formula	space group	case	theory	remark	result	expt.
Mn2NiPt6	#69	(001) facet, 11.6 Å thick layer	PBEsol	not the ground state	average nearest-neighbor distance 2.593 Å; slab thickness between the outermost nuclei 9.616 Å; minimum distance between any two atoms 2.556 Å	-
BeGe2MgP4	#82	-	r2SCAN	-	elastic stiffness constant C44 61.67 GPa; Poisson's ratio (Voigt–Reuss–Hill average) 0.251; polycrystalline P-wave velocity 6.739 km s⁻¹; shear sound speed (polycrystalline) 3.884 km s⁻¹; elastic Debye temperature θD 475.5 K	-
TaCo2Al	Fm-3m	Pd substituting for Al, 1 in 8	PBEsol	-	ΔE_sub 0.9 eV	-
MgSc2Pt2	P4/mbm	-	PET-OMAD-S (machine-learned potential)	-	bulk modulus B 109 GPa	-
F2TlV	#166	(11-20) facet, 8.2 Å thick layer	r2SCAN	doubtful	work function Φ 2.9 eV	-
CuPd3Zn	#63	neutral Pd vacancy (V(Pd)) (site 2 of 3), 30-site supercell, all Δμ = 0 relative to the elemental phases	r2SCAN	-	defect formation energy 1.4 eV	-
W6Si3C2N	P2	-	r2SCAN	-	density 13.04 g/cc; average nearest-neighbor distance 2.275 Å; unit cell dimension a 4.119 Å; length of lattice vector b 6.138 Å; c 6.380 Å; cell angle beta (conventional cell) 104.7 degrees	-
SrCuBi	P4/nmm	Ba substituting for Sr, 12.5% Ba	r2SCAN	-	unit cell dimension a 4.777 Å; c 7.280 Å; average bond length at the dopant site (10 nearest neighbors) 3.439 Å; per-atom volume change ΔV/V0 1.576 %	-
Ta2W	P-3m1	(0001) surface, 8.5 Å film	r2SCAN	-	work function Φ 3.8 eV	-
GeMnRhTi	#216	(110) facet, 12.6 Å thick layer	PBEsol	-	magnetization M 0.2 μB/atom	-
silicon monoselenide	#36	freestanding sheet, 2 ML	vdW-DF-cx	-	theoretical minimum direct band gap 1.036 eV	-
3R-tungsten disulphide	-	freestanding sheet, 1-layer	HSEsol	-	theoretical Eg 2.3 eV	WS2 (R3m): optical gap 2.02 eV (film, 1 layer, photoluminescence band centre)
dysprosium oxide fluoride	#166	(0001) facet, 6.3 Å thick layer	PBEsol+SOC	-	γ_surf 1.1 J/m^2	-
Mo4Nb3W2	#164	(10-10) facet, 3.9 Å thick layer	PET-MAD-S 1.6 (machine-learned potential)	-	γ_surf 3.1 J/m^2	-
AlSr	#63	neutral Al vacancy (V(Al)) (4-fold site), 32-atom supercell	PBEsol	-	N(E) within ~0.4 eV of EF 0.716 states/eV per atom	-
AgPd5Sn3	#193	(11-20) facet, 7.9 Å thick layer	LDA	-	work function Φ 4.7 eV	-